crystal  space group  case  functional  cell volume per atom [Å³/atom]  measured
B2 Ba2 Mg1 O6  No. 166  -  SevenNet-l3i5+D3(BJ) (machine-learned potential)  12.6  volume = 12.38 Å³/atom (diffraction)
Cu1 Zr2  No. 12  external pressure of 7.5 GPa  DFT-PBEsol  17.7  Cu1 Zr2 (I4/mmm) at ambient pressure: volume = 19.33 Å³/atom (diffraction)
Ti3 W1 Zn2  No. 123  -  HISS  15.6  -
VWP2  P-3m1  -  r²SCAN+SOC  13.8  -